Simulation summary

| compound | symmetry | method | result | expt. |
|---|---|---|---|---|
| ZnIn2S4 | I-42m | r2SCAN shifted to the HSE06 gap | refractive index at long wavelengths 2.33; electronic permittivity 5.43; refractive index at 589 nm 2.47; birefringence at long wavelengths 0.031; birefringence at 589 nm 0.037; onset of direct absorption at 1 per μm 2.57 eV | ZnIn2S4 (R3m): refractive index = 2.5 (single crystal, at 480 nm, interference fringes at 10 micrometre wavelength); ZnIn2S4 (phase not stated): electronic permittivity = 6 (in the basal plane, 300 K, uniaxial (non-spinel) modification, infrared) |
| Ba3TiSn2O9 | P-3m1 | r2SCAN shifted to the HSE06 gap | onset of direct absorption at 1 per μm 4.64 eV; computed onset above band gap 0.31 eV; onset of direct absorption at 10 per μm 4.81 eV; direct absorption at 589 nm 0.00 per μm; efficiency of an ideal solar cell 0.5 μm thick by direct absorption 0.0 % | - |
| YAu2O4 | C2/c | DFT-r2SCAN | shear modulus 54.0 GPa; Young's modulus 146 GPa; Poisson ratio 0.35; density 10.1 g/cm³; hydrostatic bulk modulus 158 GPa; universal anisotropy index 0.56 | - |
| NiSnF4 | C2 | r2SCAN+U+rVV10 | log moment slope with log volume 0.02; hydrostatic bulk modulus 36.1 GPa | - |
| LiRaPo2 | P4/nmm | r2SCAN+rVV10 | colour CIELAB (L*) 44; colour CIELAB (a*) 20; colour CIELAB (b*) -12; colour CIELAB (C*) 23 | - |
| Bi2O2S | C2/c | DFT-r2SCAN | energy of formation -0.92 eV/atom | - |
| InGa2N3 | Cc | DFT-r2SCAN | elastic constant (C46) -36.8 GPa | - |
| Y4Bi3P | Cmmm | r2SCAN+rVV10 | colour CIELAB (L*) 66; colour CIELAB (a*) 4; colour CIELAB (b*) -4; colour CIELAB (C*) 6 | - |
| ZrBr | R-3m | r2SCAN+rVV10 | permittivity at 633 nm (ε1) 10; permittivity at 633 nm (ε2) 6.2 | - |
| CsMgAuS2 | Cmme | r2SCAN+rVV10 shifted to the HSE06 gap | refractive index at long wavelengths 2.19; electronic permittivity 4.78; refractive index at 589 nm 2.29; birefringence at long wavelengths 0.093; birefringence at 589 nm 0.109; Abbe number 15 | - |
| Sc4In3 | R-3 | DFT-r2SCAN | elastic constant (C15) 17.8 GPa | - |
| CrOF | Cmcm | r2SCAN+U+rVV10 shifted to the HSE06 gap | refractive index at long wavelengths 1.82; electronic permittivity 3.29; refractive index at 589 nm 1.86; birefringence at long wavelengths 0.205; birefringence at 589 nm 0.242; Abbe number 28 | - |